[GAM] TaW3S5Se3 (space group P1): density of states within about 0.4 eV of the Fermi energy = 0.269 states/eV per atom
[PBEsol] L12 ZrRh3 (space group Pm-3m), Hf substituting for Zr, 1 in 8: substitution energy = -0.2 eV
[r²SCAN+D3(BJ)] HfTiBr6 (space group P-31m): a-axis length = 6.672 angstrom, c lattice constant = 6.157 angstrom
[HSE12s] Ba2YO3F (100) surface (space group P4/nmm), 8.7-Å-thick slab: ionization potential (IP) = 4.7 eV
[HSE06] chalcopyrite cadmium silicon diarsenide (space group I-42d): computed band gap Eg = 1.5 eV; vs observed: band gap = 1.55 eV
[r²SCAN+rVV10] scandium orthotantalate (ScTaO4) (space group P2/m), neutral vacancy on the Sc sublattice (VSc), 24 atoms per supercell, pure elements as reference: E_f = 14.5 eV
[r2SCAN] 2H-barium nickel trioxide, Al-for-Ni substitution (AlNi), sublattice concentration 1/6: computed largest spacing between adjacent energy levels near the Fermi level = 1.734 eV, computed highest occupied to lowest unoccupied eigenvalue gap = 0.000 eV
[HSE06] Y8RuCu2, thin (110)-oriented layer, around 10 Å in thickness, indices relative to the ordered structure's axes, outermost Y exchanged for La: density of states within about 0.2 eV of the Fermi energy = 0.595 states/eV per atom, near-EF spin polarization = -0.54 %, largest local spin magnetic moment μ_spin = 0.203 μB
[MACE-MPA-0 (machine-learned potential)] YCoIr4 (space group Cmmm): E_form = -0.3 eV/atom
[HSE06] IrAuSn4 (101) surface (space group P4/mmm), 15.0-Å-thick slab: computed band gap Eg = 0.0 eV
[PBEsol] RbKAu2 (space group Amm2): E_form = -0.2 eV/atom
[PET-OMAD-S (machine-learned potential)] CaYPt2 (space group Amm2): compression modulus = 86 GPa